Calculated properties

scandium titanium indium carbide ScTi2InC [No. 123] by PET-OMat-S (machine-learned potential) => elastic constant C44 79.40 GPa, Poisson's ratio (Voigt–Reuss–Hill average) 0.206, polycrystalline P-wave velocity 6.766 km s⁻¹, vt (polycrystal) 4.118 km s⁻¹, θD^el 532.7 K
HfGeO4 [I41/amd] by DFT (LDA) => incompressibility 229 GPa [observed: HfGeO4 (I41/a): bulk modulus = 242 GPa (high-pressure angle-dispersive powder X-ray diffraction)]
aluminum tantalum oxide AlTaO4 [No. 216] by DFT (LDA) => average volume per atom 23 Å3/atom [observed: AlTaO4 (C2/m): volume = 11.73 Å³/atom (diffraction)]
scandium indium nitride ScInN2 [No. 141], ε_biax = +0.75% in the (001) plane by DFT-HSE06 => calculated direct band gap 2.806 eV
magnesium cadmium zinc oxide Mg2CdZn3O6 [No. 156], ε_biax = -1.6% in the (10-10) plane by MS1 => calculated direct band gap 1.700 eV
SrBeSbH [P3m1] by DFT-HSE06 => lowest optical phonon frequency at Γ (imaginary shown as negative) 121.7 cm^-1
lithium iron fluoride LiFeF6 [No. 149] by r2SCAN+SOC => calculated E_gap 2.1 eV
InAlP2 [P-4m2], +3% biaxial strain in the (001) plane, other dimensions held by ωB97X => calculated direct band gap 6.306 eV [observed: Al0.5In0.5P (alloy, F-43m): smallest direct gap = 2.69 eV (film, 5 K)]
Y-Zr-Zn-Cd compound YZrZnCd [No. 139] by DFT-HSE06 => enthalpy of formation -0.2 eV/atom
palmierite-type Ba3Nb2O8, under biaxial strain of -2.4% in the (0001) plane, other dimensions fixed by HISS => calculated direct band gap 7.158 eV
Ga5As2Sb3 [No. 44] by DFT (LDA) => average volume per atom 25 Å3/atom
CsRbTeF6 [No. 143], ε_biax = +1% in the (0001) plane by DFT-r2SCAN => cell length a 6.723 Å, unit-cell edge length c 4.361 Å, mass per unit volume 4.474 g/cm3, average nearest-neighbour interatomic distance 2.248 Å, shortest Te nearest-neighbour distance 1.972 Å, longest Te bond length in the first coordination shell 2.165 Å
Ir-Ga-Al compound Ir3Ga2Al [No. 123], under biaxial strain of +1.5% in the (001) plane, other dimensions fixed by TM => E_strain 10.71 meV/atom, mean in-plane normal stress in the tension-positive convention 8.007 GPa
YLuAl6 [P-6m2] by PBEsol+SOC (remark: doubtful) => near-Fermi-level density of states (DOS, window half-width ≈ 0.2 eV) 0.332 states/eV per atom
Sc4As3S [No. 65], ε_biax = -1% in the (001) plane by DFT-HSE06 => near-Fermi-level density of states (DOS, window half-width ≈ 0.2 eV) 0.202 states/eV per atom, E_strain 2.536 meV/atom, mean in-plane normal stress in the tension-positive convention -2.093 GPa
cesium bismuth telluride CsBiTe2 [No. 160] by DFT-PBEsol (remark: without LO-TO splitting) => highest-frequency Γ mode without LO–TO splitting 126 cm^-1
Zr-Pd-In compound Zr6PdIn [No. 200] by DFT (LDA) => average volume per atom 20 Å3/atom
Mn-Co-Pt-Ni compound MnCoPtNi [No. 47], ε_biax = +0.75% in the (001) plane by DFT-PBEsol => average volume per atom 12 Å3/atom
KRbLaYTeS3 [No. 6] by DFT-HSE06 (remark: doubtful) => electron band mass 0.67 m₀
Pd-Ni-Zn compound PdNi2Zn [No. 123] by HSE03 => lowest optical phonon frequency at Γ (imaginary shown as negative) 131.7 cm^-1
K2CoF2Br2 [No. 12] by HISS (remark: without LO-TO splitting) => highest-frequency Γ mode without LO–TO splitting 480 cm^-1
niobium oxide Nb2O5 [No. 12] by SOGGA11 (remark: doubtful: it relaxed to a cell whose proportions differ from the given one's by over 8%; without LO-TO splitting) => highest-frequency Γ mode without LO–TO splitting 943 cm^-1 [observed: highest zone-centre phonon = 995 cm⁻¹ (N, 298 K)]
beryllium zinc sulfide BeZnS2 [No. 115] by LAK => directionally averaged hole effective mass (harmonic mean) 0.504 m₀
MgLaAu2Zn2 [P-3m1] by DFT-HSE06 => lowest optical phonon frequency at Γ (imaginary shown as negative) 55.55 cm^-1